Simulation summary

| formula | space group | case | method | remark | result | measured |
|---|---|---|---|---|---|---|
| Al2Ni9Ge | P4/mmm | - | SevenNet-l3i5 (machine-learned potential) | - | shear modulus (Hill average) 74.46 GPa; Young's modulus (Hill average) 198.1 GPa; elastic constant C11 255.3 GPa; elastic constant C12 165.9 GPa; elastic constant C13 164.8 GPa; elastic constant C33 252.0 GPa | - |
| Ti8C5 | R-3m | - | GFN1-xTB (tight binding) | - | volume 11.8 Å³ per atom | - |
| HfPdPbO4 | I4mm | - | rVV10 | - | volume 14.3 Å³ per atom | - |
| NiCoFe2 | P2/m | - | PBE | - | volume 11.4 Å³ per atom | - |
| Mg2MnNb2O8 | C2/c | - | PBE+U | - | computed gap between filled and empty bands at the mesh's k-points, which can be wider than the band gap (0 if under 0.1 eV) 2.79 eV | - |
| MnSb | P63/mmc | at 7.5 GPa | MACE-MPA-0 (machine-learned potential) | doubtful: it relaxed to a cell whose proportions differ from the given one's by over 8% | volume 18.1 Å³ per atom | - |
| CuScO2 | R3m | at 1.5 GPa | PBE | - | lattice constant a 3.468 Å; lattice constant c 14.74 Å; density 4.556 g/cm³; mean distance to the nearest neighbour 1.988 Å; mean distance from the Sc site to its 4 nearest neighbours 2.029 Å | - |
| AlGaIn2O6 | R3 | - | MACE-MPA-0 (machine-learned potential) | - | elastic constant C44 73.61 GPa; Poisson's ratio (Hill average) 0.307; longitudinal speed of sound in a polycrystal 6.752 km/s; transverse speed of sound in a polycrystal 3.561 km/s; elastic Debye temperature 530.0 K | - |
| SnGe4SeTe4 | R3m | uniaxial [0001] strain of +1.5% | HSEsol | - | computed smallest direct gap 0.730 eV | - |
| Pb3S2Se | I4/mmm | uniaxial [001] strain of +1% | HSE06@PBE | - | computed smallest direct gap 0.749 eV | - |
| AuInO | Cmme | - | PBE | - | volume 21.6 Å³ per atom | - |
| B31 NiSi | - | -1.2% equibiaxial strain in (001) | LDA | - | volume 11.4 Å³ per atom | unstrained NiSi (Pnma): volume 12.10 Å³/atom (diffraction) |
| NaHgAs | P4/nmm | - | PBE+D3(BJ) | - | density of states within about 0.2 eV of the Fermi level 0.137 states/eV per atom | - |
| Ta2MoIn | Fm-3m | - | PBE | - | density of states at the Fermi level 1.601 states/eV per atom; mean Fermi velocity 2.171 10⁵ m/s | - |
| VOBr | - | isolated sheet | r²SCAN+rVV10 | - | largest spin moment on one atom 1.882 μB | - |
| AlTaO4 | I-4m2 | - | RPBE | doubtful: it includes the strain energy of another functional's geometry | formation energy -2.72 eV per atom | - |
| CuBiOTe | P4/nmm | +0.5% biaxial strain in the (001) plane | r2SCAN | - | energy relative to the unstrained cell 0.346 meV/atom; mean in-plane stress, positive in tension 0.644 GPa | - |
| Sn2LaRbO6 | P4/mmm | at the lattice parameters of RbLaTi2O6 | RPBE | - | computed band gap 2.07 eV | - |
| Cs2GeI6 | Fm-3m | - | PW91 | - | lowest optical phonon at the zone centre (negative if imaginary) 23.78 cm⁻¹ | - |
| GaIn2P3 | C2221 | - | MACE-MPA-0 (machine-learned potential) | - | lowest optical phonon at the zone centre (negative if imaginary) 68.86 cm⁻¹ | - |
| VSiC2 | P63mc | - | PET-OMat-S (machine-learned potential) | - | volume 11.1 Å³ per atom | - |
| Mn2GeMoO7 | Cm | -3% equibiaxial strain in (001) | PBEsol | - | magnetic moment 0.91 μB per atom | - |
| cubic SrTiO3 | Pm-3m | -0.5% uniaxial strain along [001] | LAK | - | energy relative to the unstrained cell 0.379 meV/atom; uniaxial stress, positive in tension -1.489 GPa | - |
| ordered Si0.5Sn0.5 | P63mc | starting from P63mc structure 1 | r2SCAN | - | computed smallest direct gap 0.666 eV | - |
| V3MoSe6Te2 | Pm | - | rev-vdW-DF2 | - | computed band gap 0.00 eV | - |
| CrSBr | Pmmn | +1.6% uniaxial strain along [001] | LDA | - | largest spin moment on one atom 2.670 μB; energy relative to the unstrained cell 0.359 meV/atom; uniaxial stress, positive in tension 0.337 GPa | unstrained CrSBr (orthorhombic FeOCl-type, Pmmn): ordered moment 3.09 μB (for Cr, 1.8 K, neutron powder diffraction) |
| MgGeN2 | P3m1 | at 2 GPa | GW (G0W0 from PBE) | - | computed smallest direct gap 1.420 eV | MgGeN2 (Pna21): band gap 4.28 eV (film, optical transmittance) |
| PtZrS4 | P2/m | at the lattice parameters of TiPtS4 | PBE+D3(BJ) | - | computed band gap 0.42 eV | - |
| PbS | Cmcm | - | HSE06@PBE | - | computed band gap 1.55 eV | PbS (Fm-3m): band gap 0.42 eV (300 K) |
| LuYAl2O6 | P4/mmm | - | SevenNet-0 (machine-learned potential) | - | formation energy -3.20 eV per atom | - |
| TaNbC2 | P-6 | -1.6% biaxial strain in the (0001) plane | CHGNet 0.3.0 (machine-learned potential) | - | energy relative to the unstrained cell 9.191 meV/atom; mean in-plane stress, positive in tension -7.104 GPa | - |
| CdZnTe2 | R3m | +1% uniaxial strain along [11-20] | MACE-MPA-0 (machine-learned potential) | - | volume 33.4 Å³ per atom | - |